Computed values

## tetragonal TiVO4 (space group I-4m2, #119)
r2SCAN results
a: 3.753 Å
length of lattice vector c: 9.448 Å
volumetric mass density: 4.062 g/cm^3
average nearest-neighbor distance: 1.917 Å
shortest Ti–neighbor distance in the first coordination shell: 1.923 Å
distance from titanium to the furthest atom in its first coordination sphere: 2.007 Å

## Mn5Ni (space group Amm2), +2% uniaxial strain along [010]
r2SCAN results
a: 3.923 Å
length of lattice vector b: 2.498 Å
length of lattice vector c: 12.79 Å
volumetric mass density: 8.832 g/cm^3
average nearest-neighbor distance: 2.414 Å
shortest Mn–neighbor distance in the first coordination shell: 2.401 Å

## wolframite-type NiWO4, pressurized to 4 GPa
r2SCAN results
a: 4.544 Å
length of lattice vector b: 5.625 Å
length of lattice vector c: 4.891 Å
volumetric mass density: 8.143 g/cm^3
average nearest-neighbor distance: 1.877 Å
shortest Ni–neighbor distance in the first coordination shell: 2.016 Å
measured: NiWO4 (P2/c): a = 4.599, b = 5.664, c = 4.91 Å (powder X-ray diffraction, on the paper's own axes)

## monoclinic In5Ga3P4As4 (space group Cm, #8), +0.5% (010) biaxial strain
HSE06 results
a: 13.66 Å
length of lattice vector b: 8.176 Å
length of lattice vector c: 9.919 Å
volumetric mass density: 4.988 g/cm^3
average nearest-neighbor distance: 2.477 Å
shortest Ga–neighbor distance in the first coordination shell: 2.396 Å

## triclinic NiTa2Cl12 (space group P-1, #2), -2.4% strain applied along the [100] axis
r²SCAN+rVV10 results
a: 5.871 Å
length of lattice vector b: 6.483 Å
length of lattice vector c: 10.66 Å
volumetric mass density: 4.064 g/cm^3
average nearest-neighbor distance: 2.332 Å
shortest Ta–neighbor distance in the first coordination shell: 2.260 Å

## orthorhombic Zr4TiTaN6 (space group Amm2, #38)
r2SCAN results
a: 5.444 Å
length of lattice vector b: 3.110 Å
length of lattice vector c: 16.16 Å
volumetric mass density: 8.227 g/cm^3
average nearest-neighbor distance: 2.222 Å

## Ni2AgS4 (space group P2/m), at 3 GPa
r2SCAN results
a: 5.919 Å
length of lattice vector b: 6.913 Å
length of lattice vector c: 6.311 Å
volumetric mass density: 5.080 g/cm^3
average nearest-neighbor distance: 2.253 Å
shortest S–neighbor distance in the first coordination shell: 2.170 Å

## high tridymite (SiO2)
r2SCAN results
a: 5.236 Å
length of lattice vector c: 8.541 Å
volumetric mass density: 1.968 g/cm^3
average nearest-neighbor distance: 1.603 Å
measured: a = 5.04, c = 8.25 Å (high tridymite (hexagonal), high-temperature form), density 2.2 g/cm³ (high tridymite, high-temperature form)

## Co2CrGaO6 (space group R3), -0.8% biaxial strain in the (0001) plane
PBEsol results
a: 4.818 Å
length of lattice vector c: 13.28 Å
volumetric mass density: 6.263 g/cm^3
average nearest-neighbor distance: 1.898 Å
shortest Cr–neighbor distance in the first coordination shell: 1.918 Å
distance from chromium to the furthest atom in its first coordination sphere: 1.960 Å

## trigonal CoNiW2P4 (space group P-3m1, #164), pressurized to 3 GPa
r2SCAN results
a: 3.294 Å
length of lattice vector c: 11.11 Å
volumetric mass density: 9.686 g/cm^3
average nearest-neighbor distance: 2.307 Å
shortest Co–neighbor distance in the first coordination shell: 2.237 Å
distance from cobalt to the furthest atom in its first coordination sphere: 2.237 Å

## NiAu8 (space group I4/mmm)
PBEsol results
a: 8.575 Å
length of lattice vector c: 3.988 Å
volumetric mass density: 18.51 g/cm^3
average nearest-neighbor distance: 2.796 Å

## orthorhombic Se (space group C2221, #20)
rev-vdW-DF2 results
a: 5.384 Å
length of lattice vector b: 8.924 Å
length of lattice vector c: 4.699 Å
volumetric mass density: 4.646 g/cm^3
average nearest-neighbor distance: 2.307 Å
shortest Se–neighbor distance in the first coordination shell: 2.307 Å
measured: Se (hexagonal-rhombohedral, gray, P3121): density 4.8 g/cm³

## trigonal YSiTe3 (space group P-31m, #162)
HSE06+D3 results
a: 7.235 Å
length of lattice vector c: 7.436 Å
volumetric mass density: 4.924 g/cm^3
average nearest-neighbor distance: 2.587 Å

## monoclinic C2H6O6 (space group P21/c, #14), pressurized to 3 GPa
HSE06+D3 results
remark: doubtful: two programs disagree under rVV10
a: 5.792 Å
length of lattice vector b: 3.243 Å
measured: C2H6O6 (P21/c): a = 6.121, c = 11.89 Å (298 K, powder X-ray diffraction, on the paper's own axes)

## tetragonal Ti3RuZn2 (space group P4/mmm, #123)
r2SCAN results
a: 3.102 Å
length of lattice vector c: 9.331 Å
volumetric mass density: 6.941 g/cm^3
average nearest-neighbor distance: 2.681 Å
shortest Ru–neighbor distance in the first coordination shell: 2.657 Å
distance from ruthenium to the furthest atom in its first coordination sphere: 2.657 Å

## tetragonal ZrNi2Si2 (space group I4/mmm, #139), -1% (001) biaxial strain
r2SCAN results
a: 3.713 Å
length of lattice vector c: 9.739 Å
volumetric mass density: 6.549 g/cm^3
average nearest-neighbor distance: 2.374 Å
shortest Zr–neighbor distance in the first coordination shell: 2.872 Å
distance from zirconium to the furthest atom in its first coordination sphere: 3.062 Å
measured: unstrained ZrNi2Si2 (I4/mmm): a = 3.75, c = 9.68 Å (diffraction)

## Ta3Nb4Co6 (space group R-3m), -0.75% biaxial strain in the (0001) plane
r2SCAN results
a: 4.918 Å
length of lattice vector c: 25.96 Å
volumetric mass density: 11.61 g/cm^3
average nearest-neighbor distance: 2.524 Å
shortest Co–neighbor distance in the first coordination shell: 2.400 Å
distance from cobalt to the furthest atom in its first coordination sphere: 2.987 Å

## orthorhombic B7N3P3As (space group Imm2, #44), +1.6% strain applied along the [001] axis
r2SCAN results
a: 2.966 Å
length of lattice vector b: 2.973 Å
length of lattice vector c: 29.84 Å
volumetric mass density: 3.604 g/cm^3
average nearest-neighbor distance: 1.797 Å
shortest B–neighbor distance in the first coordination shell: 1.702 Å

## orthorhombic NaAuO2 (space group Cmcm, #63), +1% strain applied along the [010] axis
PBEsol results
a: 3.580 Å
length of lattice vector b: 11.34 Å
length of lattice vector c: 5.876 Å
volumetric mass density: 7.018 g/cm^3
average nearest-neighbor distance: 2.101 Å
shortest Au–neighbor distance in the first coordination shell: 2.002 Å

## trigonal Ir3CuAl6 (space group P3m1, #156), -1% (0001) biaxial strain
r2SCAN results
a: 4.122 Å
length of lattice vector c: 10.32 Å
volumetric mass density: 8.770 g/cm^3
average nearest-neighbor distance: 2.489 Å
shortest Al–neighbor distance in the first coordination shell: 2.434 Å
distance from aluminum to the furthest atom in its first coordination sphere: 3.134 Å

## trigonal RuRh4Ni5 (space group P3m1, #156)
r2SCAN results
a: 2.634 Å
length of lattice vector c: 20.63 Å
volumetric mass density: 10.80 g/cm^3
average nearest-neighbor distance: 2.527 Å
shortest Ru–neighbor distance in the first coordination shell: 2.519 Å
distance from ruthenium to the furthest atom in its first coordination sphere: 2.640 Å

## La3Cu (space group Pnma), +0.75% biaxial strain in the (001) plane
r2SCAN results
a: 7.202 Å
length of lattice vector b: 10.56 Å
length of lattice vector c: 6.677 Å
volumetric mass density: 6.281 g/cm^3
average nearest-neighbor distance: 2.991 Å
shortest Cu–neighbor distance in the first coordination shell: 2.982 Å

## Ta2CrFeRu2 (space group C2/m), +1.5% uniaxial strain along [100]
r2SCAN results
remark: doubtful
a: 8.551 Å
length of lattice vector b: 5.159 Å
length of lattice vector c: 4.843 Å
volumetric mass density: 12.71 g/cm^3
average nearest-neighbor distance: 2.592 Å
shortest Ta–neighbor distance in the first coordination shell: 2.865 Å

## triclinic Pd6CuAuIn2 (space group P-1, #2), +1.6% (001) biaxial strain
r2SCAN results
a: 4.800 Å
length of lattice vector b: 7.759 Å
length of lattice vector c: 9.355 Å
volumetric mass density: 11.68 g/cm^3
average nearest-neighbor distance: 2.705 Å
shortest Cu–neighbor distance in the first coordination shell: 2.656 Å

## AtIBr2 (space group Cmc21), at 2 GPa
rVV10 results
a: 6.960 Å
length of lattice vector b: 9.101 Å
length of lattice vector c: 8.864 Å
volumetric mass density: 5.876 g/cm^3
average nearest-neighbor distance: 2.862 Å
shortest At–neighbor distance in the first coordination shell: 2.759 Å

## Cr3Mo3Si2 (space group R-3), at 2.5 GPa
r2SCAN results
a: 6.639 Å
length of lattice vector c: 16.19 Å
volumetric mass density: 8.062 g/cm^3
average nearest-neighbor distance: 2.356 Å
shortest Cr–neighbor distance in the first coordination shell: 2.215 Å
distance from chromium to the furthest atom in its first coordination sphere: 2.364 Å

## tetragonal TiNi2Pd (space group P4/mmm, #123)
r2SCAN results
a: 3.713 Å
length of lattice vector c: 3.654 Å
volumetric mass density: 8.954 g/cm^3
average nearest-neighbor distance: 2.605 Å

## CH3Br (space group Cmc21)
HSE06+D3 results
a: 6.637 Å
length of lattice vector b: 5.360 Å
length of lattice vector c: 7.834 Å
volumetric mass density: 2.263 g/cm^3
average nearest-neighbor distance: 1.256 Å

## orthorhombic Mn5Ga (space group Cmmm, #65)
PBEsol results
a: 3.817 Å
length of lattice vector b: 9.155 Å
length of lattice vector c: 3.816 Å
volumetric mass density: 8.579 g/cm^3
average nearest-neighbor distance: 2.384 Å

## tetragonal Zr3Fe2Cu (space group P4/mmm, #123)
r2SCAN results
a: 3.154 Å
length of lattice vector c: 9.798 Å
volumetric mass density: 7.650 g/cm^3
average nearest-neighbor distance: 2.750 Å

## orthorhombic CoCu6 (space group Fmmm, #69)
r2SCAN results
a: 2.781 Å
length of lattice vector b: 4.038 Å
length of lattice vector c: 28.49 Å
volumetric mass density: 9.138 g/cm^3
average nearest-neighbor distance: 2.452 Å

## Pt2NiGa (space group P4/mmm)
r2SCAN results
a: 3.899 Å
length of lattice vector c: 3.623 Å
volumetric mass density: 15.63 g/cm^3
average nearest-neighbor distance: 2.661 Å